DFT results

compound; space group; case; theory; result; lab value
cubic BaZrO3; Pm-3m; +1.5% uniaxial strain along [001]; HSE06@PBE; computed Eg^dir 5.219 eV; unstrained BaZrO3 (cubic perovskite, Pm-3m): smallest direct gap 4.89 eV (UV-visible transmittance)
intermetallic Au2CuSn3; No. 164; +1% uniaxial strain along [1-100]; PET-OMat-S (machine-learned potential); cell volume per atom 22.4 Å3/atom; -
intermetallic W2Co3Ni3; No. 47; -; PW91; DOS at EF 1.123 states/eV per atom; -
Ba1 N8 Si6; No. 44; +5.4% shear strain between [001] and [010]; PBEsol; "hole eff. mass (directional harmonic avg.) 1.775 m₀; energy relative to the unstrained structure 8.166 meV atom⁻¹; shear stress 4.051 GPa"; -
Mo3 S7 Se1 V1; No. 8; -; PBE+D3(BJ); formation enthalpy -0.96 eV atom⁻¹; -
BaB6; Pm-3m; +1.5% biaxial strain in the (111) plane; AM05; cell volume per atom 11.2 Å3/atom; unstrained BaB6 (Pm-3m): volume 11.11 Å³/atom (diffraction)
YVO4 (yttrium vanadium oxide); No. 141; -; PBEsol; computed Eg^dir 2.886 eV; band gap 3.8 eV
SnS2 (tin sulfide); -; free-standing 2D crystal; HSE06@PBE; ionization energy 7.38 eV; -
Sr2TiRuO6 (strontium titanium ruthenium oxide); No. 87; +1.6% biaxial strain in the (001) plane; PBE; cell volume per atom 12.6 Å3/atom; -
ordered NiSi0.25Ge0.75; No. 6; -; PBE; cell volume per atom 13.5 Å3/atom; -
KTaO3 (potassium tantalum oxide); No. 221; +1.6% biaxial strain in the (111) plane; r²SCAN; lowest optical phonon frequency at Γ (imaginary shown as negative) -96.00 cm-1; -
ordered Ba0.5Sr0.5Cd5; No. 191; -; PET-OMAD-S (machine-learned potential); "G_Hill 23.77 GPa; VRH Young's modulus 60.99 GPa; second-order elastic constant C11 72.37 GPa; second-order elastic constant C12 28.37 GPa; second-order elastic constant C13 32.80 GPa; second-order elastic constant C33 93.16 GPa"; -
PdNi3Si4; Pm; -1.5% biaxial strain in the (001) plane; PBEsol; "a 5.170 Å; b-axis length 3.300 Å; lattice constant c 5.784 Å; mass density 6.644 g/cm3; mean NN distance 2.291 Å; smallest first-neighbour distance of nickel 2.225 Å"; -
As1 Eu1 Fe2 P1; No. 107; -; SevenNet-0 (machine-learned potential); second-order elastic constant C44 20.21 GPa; -
Sn2SSe3; P-3m1; +1.5% biaxial strain in the (0001) plane; PBE+D3(BJ); εzz (z normal to the (0001) plane) -1.727 %; -
B4 Cr3 La1 O12; No. 155; -; r²SCAN; computed gap between occupied and unoccupied bands at the sampled k-points (may overestimate the band gap, reported as 0 below 0.1 eV) 2.48 eV; -